Calculated properties

SrHBr(100) [P4/nmm] (thickness t = 10.5 Å) was studied in PBE+D3, where its ionization energy equals 5.4 eV. Within MEAM (force field), CoFe [Imma] is found to have a volume per atom of 12 Å³ per atom. As measured, CoFe (Pm-3m) has a volume of 11.66 Å³/atom (diffraction). A (100) film of ThPd2Si2 (about 10 Å thick) was studied in DFT-PBEsol, where its DOS near E$_F$ (about ±0.2 eV) equals 0.697 states/eV per atom. A (111) slab of ceria (CeO$_2$) (thickness t = 9.5 Å) was studied in DFT-PBE, where its ionization energy equals 6.3 eV. When CeO2 (Fm-3m) is measured, the ionisation energy is 7.55 eV (film, (111) face, photoelectron spectroscopy).